Mg3NbFe8 [Cm], Cu substituting for Fe (site 3 of 4), 1 out of 24 | r²SCAN+rVV10 | mean density of states in a window of roughly ±0.4 eV centred on E_F: 0.678 states/eV per atom | DOS spin polarization near E_F: -35.09 % | total spin magnetic moment of the cell: 50.82 Bohr magnetons | maximum local spin moment: 2.714 Bohr magnetons
W2Rh9Ga [P4/mmm] | r²SCAN+SOC | mean density of states in a window of roughly ±0.4 eV centred on E_F: 0.645 states/eV per atom
ZrTiGeSi3 [C2], (100) surface, 6.5 Å film | WC (remark: doubtful: it includes the strain energy of another functional's geometry) | surface energy γ: 1.82 J/m^2
VCrFeGa [F-43m], Li substituting for Ga, 1 out of 8 | PBEsol+DMFT | largest persistent d-electron local moment in the paramagnet: 2.068 Bohr magnetons | maximum short-time (τ = 0) d-shell moment: 2.754 Bohr magnetons
Pd3PtGe2 [C2/c], Sb substituting for Ge, 1 out of 8 | PBEsol | mean density of states in a window of roughly ±0.4 eV centred on E_F: 0.280 states/eV per atom
Ga8Te3Se5 [Cm] | LDA | conduction-band effective mass: 0.10 m₀
Mo3Te4 [R-3], S substituting for Te (3-fold site), 1 out of 16 | MS-PBEl (remark: doubtful: it includes the strain energy of another functional's geometry) | substitutional energy: -0.54 eV
SrFe2P4 [I4/mmm] | PBEsol | mean density of states in a window of roughly ±0.4 eV centred on E_F: 0.564 states/eV per atom
CaSn2S3 [I4/mmm], (110) surface, 8.6 Å film | r2SCAN | electron affinity: 3.12 eV
(010)-oriented BaAu2SnS4 surface [I222], 7.7 Å slab | r2SCAN | calculated lowest direct band-gap energy E_dir: 2.306 eV
La2Pd6Sn [P-3m1] | r²SCAN+D3(BJ)-ATM | mean density of states in a window of roughly ±0.2 eV centred on E_F: 0.569 states/eV per atom
ilmenite-type ZnSnO3 [R-3] | HSE06 | calculated maximum gap around the Fermi energy: 3.422 eV | calculated E_LUMO − E_HOMO: 3.422 eV; vs measured: band gap = 3.7 eV (powder, optical absorption)
(110)-oriented PdIrTe3 surface [Cmc21], 8.0 Å slab | BEEF-vdW | surface energy γ: 0.64 J/m^2
Rb2KMnF6 [I4/m], S substituting for F (4-fold site), 1 out of 18 | r²SCAN+rVV10 | total spin magnetic moment of the cell: 11 Bohr magnetons | maximum local spin moment: 3.418 Bohr magnetons
Rb2PdH4 [P42/mnm] | HSE06 | cell length a: 5.891 Å | c lattice constant: 8.674 Å | theoretical density: 3.104 g cm⁻³ | mean nearest-neighbour distance: 2.031 Å | shortest interatomic distance: 1.646 Å; vs measured: a = 5.827, c = 8.495 Å
TaRh2Al [P4/mmm] | PET-OMAD-S (machine-learned potential) | single-crystal elastic constant C44: 113.5 GPa | Poisson's ratio from the Hill-averaged bulk and shear moduli: 0.294 | longitudinal acoustic velocity (polycrystalline average): 5.402 km s⁻¹ | shear sound speed (polycrystalline): 2.920 km s⁻¹ | elastic Debye temperature θ_D: 400.0 K